First-principles data

* cubic PdHfGe (space group F-43m, #216), (210) surface plane: r2SCAN (remark: may be polar) surface energy 2.06 J/m2
* RuIr2B2 (space group P63/mmc), (10-10) surface: r2SCAN work function 5.09 eV
* monoclinic Nb₅S₈ (space group C2/m, #12), (20-1) surface plane: r²SCAN+rVV10 work function 5.10 eV
* tetragonal Ga₃NiCa (space group I4mm, #107): r2SCAN formation energy -0.48 eV/atom
* hexagonal Ga₃Pt₄Ge₄ (space group P6₃/mmc, #194): r2SCAN net magnetic moment 0.00 μB/atom
* CaLaLuHfO6 (space group Pc): a hybrid's calculation of manganese's light (HSE06 ΔSCF on r²SCAN+U's structure, scaled to measurement) energy of Mn²⁺'s emission 1.98 eV
* tetragonal Cu₅La₆Sb₈ (space group I-4, #82): PBEsol density 7.70 g/cm³, energy above competing phases 2 meV/atom, states at Fermi level 0.34 per eV per atom
* monoclinic ordered Sn₀.₅Ge₀.₅Te (space group Pm, #6), hydrogen interstitial (Hᵢ): r²SCAN+rVV10 binding energy of one added H atom -0.97 eV, volume that one added H atom takes up 7.0 Å³, change of the cell's net moment with one H atom added 0.00 μB